Task: estimate the DFT (LDA) result for an atomically thin sheet of WMoSe4 [C2/m, monoclinic] (1-layer slab).
Answer: E_vac − E_VBM 5.65 eV

Task: estimate the HSE06@PBE result for a wurtzite magnesium telluride(11-20) slab (11.4-Å-thick slab).
Answer: electron affinity 2.89 eV

Q: What does PET-OMat-S (machine-learned potential) give for ZrTe2 (zirconium(IV) telluride) [P-3m1, trigonal] (remark: doubtful: it includes the strain energy of another functional's geometry)?
A: The heat of formation is -0.87 eV/atom.
Measurements on it find a formation enthalpy of -294.1 kJ/mol, or -1.016 eV/atom (powder, 298.15 K, fluorine combustion calorimetry).

Q: What does PBE+D3(BJ) give for the (010) surface of In2AlPAs2 [Cm] (6.2 Å film) (remark: doubtful: it includes the strain energy of another functional's geometry)?
A: The surface energy is 0.84 J/m².

Task: estimate the HSE06@PBE result for the V(S)⁰ defect in 2H-tungsten(IV) sulfide [P63/mmc, hexagonal] (simulation box of 24 atoms).
Answer: computed widest gap in the density of states around E_F 0.993 eV and computed occupied-unoccupied gap 0.993 eV
As measured, undoped WS2 (2H, P63/mmc) has a band gap of 1.4 eV (bulk, indirect).

Task: estimate the LAK result for the Zr(W) defect (site 2 of 3) in W7Mo [P-4m2, tetragonal] (14.3% Zr doping).
Answer: DOS within ~0.4 eV of E_F 0.599 states/eV per atom

Task: estimate the DFT (LDA) result for the (11-20) surface of MnZnSe2 [P3m1] (6.1 Å film).
Answer: magnetization M 1.25 μB/atom

Q: What does DFT (r2SCAN) give for an In4O3Te3(010) slab [Cm, monoclinic] (4.2-Å-thick slab)?
A: The electron affinity is 4.02 eV.

Task: estimate the MACE-MPA-0 (machine-learned potential) result for ZrTi2N3 [Immm, orthorhombic].
Answer: heat of formation -1.71 eV/atom

Task: estimate the DFT (r2SCAN) result for ScMnNi2P2 [Pmc21, orthorhombic].
Answer: DOS within ~0.4 eV of E_F 0.362 states/eV per atom, spin polarization P close to the Fermi level 22.39 % and largest single-site spin moment (m_max) 3.555 μ_B

Task: estimate the RPBE+D3(BJ) result for the Br(Se) defect in trigonal elemental selenium [P3221, trigonal] (site fraction 1/27) (remark: doubtful).
Answer: total spin magnetic moment of the cell 0.184 μ_B and largest single-site spin moment (m_max) 0.048 μ_B

Task: estimate the optB88-vdW result for the (001) facet of GaNbO4 (gallium orthoniobate) [C2/m, monoclinic] (6.3-Å-thick slab).
Answer: electron affinity 3.48 eV

Task: estimate the PBE+D4 result for P substituting for Si (next to 2 C) in Si3C [P-4m2] (16.7% P).
Answer: DOS within ~0.4 eV of E_F 0.178 states/eV per atom

Task: estimate the BLYP result for an InAlN2(110) slab [I-42d, tetragonal] (9.9-Å-thick slab).
Answer: E_vac − E_VBM 5.06 eV

Q: What does DFT (PBE) give for Co [Fm-3m]?
A: The magnetization M is 1.61 μB/atom.
As measured, Co (Fm-3m) has a saturation moment per atom of 1.751 μB (β).

Task: estimate the PBE+D3(BJ) result for the Ga(Se)⁰ defect (site 2 of 3) in Ga4Se3S [R3m, rhombohedral] (simulation box of 32 atoms).
Answer: average outward displacement of the defect's nearest neighbors 0.028 Å and largest displacement magnitude among host-lattice atoms 0.108 Å

Task: estimate the DFT (PBE) result for Sn3Si5 [Pm].
Answer: heat of formation 0.16 eV/atom

Q: What does DFT (r2SCAN) give for an atomically thin sheet of Tl2O (dithallium oxide) [R-3m, rhombohedral] (N = 4 layers)?
A: The electron affinity is 3.89 eV.

Q: What does DFT (PBEsol) give for Sc4InN5 [C2/m]?
A: The heat of formation is -1.60 eV/atom.

Q: What does DFT (PBE) give for YMn6Si4Ge2 [P6/mmm]?
A: The DOS within ~0.4 eV of E_F is 0.572 states/eV per atom, the spin polarization P close to the Fermi level is 9.50 % and the largest single-site spin moment (m_max) is 1.986 μ_B.

Q: What does DFT (LDA) give for Pb5S4Se [I4/mmm] (remark: without LO-TO splitting)?
A: The highest Γ-point phonon frequency is 222 1/cm.

Task: estimate the DFT (PBEsol) result for a SrBi3(111) slab [Pm-3m, cubic] (8.6-Å-thick slab).
Answer: workfunction 3.66 eV

Q: What does DFT (PBE) give for a rhombohedral elemental antimony(11-20) slab (6.6-Å-thick slab)?
A: The E_vac − E_VBM is 4.68 eV.

Task: estimate the revPBE+D3(BJ) result for a KAg2AsO4(100) slab [I-42m, tetragonal] (5.9-Å-thick slab).
Answer: electron affinity 4.15 eV